{"compound": "orthorhombic BiSbV2O8", "space_group": "Pnc2, No. 30", "method": "GGA-PBEsol", "remark": "doubtful: the cell and its end members may not have kept one structure", "energy of mixing from BiVO4 and SbVO4 in the Pbcn structure [meV/atom]": -3.696}
{"compound": "orthorhombic ZnTiO3", "space_group": "Cmc21, No. 36", "method": "WC", "hole mass (harmonic mean over directions) [m_e]": 1.787}
{"compound": "monoclinic MnCoPt2Ni2 (001) surface", "space_group": "P2/m, No. 10", "system": "12.7 Å thick layer", "method": "r2SCAN meta-GGA", "mean distance to the nearest neighbour [Å]": 2.565, "distance between the film's outermost nuclei [Å]": 10.62, "shortest distance between two atoms [Å]": 2.545}
{"compound": "monoclinic RbGeH3", "space_group": "P21/m, No. 11", "method": "PET-OMat-S+D3(BJ) (machine-learned potential)", "shear modulus (Hill average) [GPa]": 8.96, "Young's modulus (Hill average) [GPa]": 22.04, "highest zone-centre vibration of the computed cell [cm⁻¹]": 1726, "Poisson's ratio (Hill average)": 0.230, "longitudinal speed of sound in a polycrystal [km/s]": 2.950, "transverse speed of sound in a polycrystal [km/s]": 1.747}
{"compound": "hexagonal ZrSe2", "space_group": "P63mc, No. 186", "system": "ultrathin sheet, 1-layer", "method": "r2SCAN+D3(BJ)", "ionization energy [eV]": 5.98, "observed": "ZrSe2 (P-3m1): ionisation energy = 6.12 eV (single crystal, (001) face, photoemission)"}
{"compound": "Ti2Zn5Sn", "space_group": "Pbam", "system": "Zr substituting for Ti, 1 in 8", "method": "r2SCAN+rVV10", "density of states within about 0.4 eV of the Fermi level [states/eV per atom]": 0.388}
{"compound": "cubic Be3HgS4", "space_group": "P-43m, No. 215", "method": "r2SCAN meta-GGA", "calculated band gap [eV]": 2.71}
{"compound": "tetragonal Sc2InAlN4", "space_group": "P4/mmm, No. 123", "system": "neutral scandium on the aluminum site (ScAl), 32-atom supercell", "method": "HSE06 hybrid DFT", "calculated widest gap near the Fermi level [eV]": 1.883, "calculated gap between filled and empty levels [eV]": 1.883}
{"compound": "orthorhombic Sr2FeO3", "space_group": "Immm, No. 71", "system": "neutral interstitial krypton (Kr_i), relative to the pure elements, supercell of 30 atoms", "method": "GGA-PBEsol", "remark": "doubtful", "formation energy [eV]": 5.71}
{"compound": "monoclinic MgCd2STe2 (010) surface", "space_group": "Cm, No. 8", "system": "11.0 Å thick layer", "method": "r2SCAN+D3(BJ)-ATM", "ionization energy [eV]": 5.92}
{"compound": "orthorhombic HfTiV2Mo8", "space_group": "Pmm2, No. 25", "method": "PET-OMat-S (machine-learned potential)", "formation energy [eV per atom]": 0.14}
{"compound": "monoclinic CaAl2O4", "space_group": "P21/m, No. 11", "system": "beryllium-on-aluminum substitution (BeAl) (site 2 of 2), 1-in-8 replacement", "method": "r2SCAN meta-GGA", "remark": "doubtful", "net spin moment of the cell [μB]": 0.386, "largest spin moment on one atom [μB]": 0.176}